Computed values

optB86b-vdW run on Ca2Fe2O5 (Pnma) finished: average volume per atom = 12.3 Å^3/atom [lab value: volume = 12.40 Å³/atom (diffraction)]
revPBE run on rock-salt YSb finished: compression modulus = 57 GPa [lab value: bulk modulus = 58 GPa (synchrotron powder X-ray diffraction under pressure)]
vdW-DF-cx run on A15 Nb3Pb finished: net magnetization = 0.00 μB/atom
vdW-DF-cx run on γ-TiAl (P4/mmm) finished: net magnetization = 0.00 μB/atom
B3LYP run on TlHgCl3 (Pnma), on the r2SCAN+rVV10 structure (remark: it relaxed far from the starting structure) finished: calculated direct band gap = 3.81 eV [lab value: band gap = 2.74 eV (single crystal, 292 K, optical absorption edge)]
HSE06+D3 run on rock-salt LuN finished: average volume per atom = 13.1 Å^3/atom [lab value: volume = 13.53 Å³/atom (diffraction)]
DFT (PBEsol) run on CsCl-type TlBr (Pm-3m) finished: average volume per atom = 30.0 Å^3/atom [lab value: volume = 31.52 Å³/atom (diffraction)]
BLYP run on Al2W3O12 (Pbcn) (remark: the highest polar mode's) finished: TO phonon frequency at Γ = 997 cm⁻¹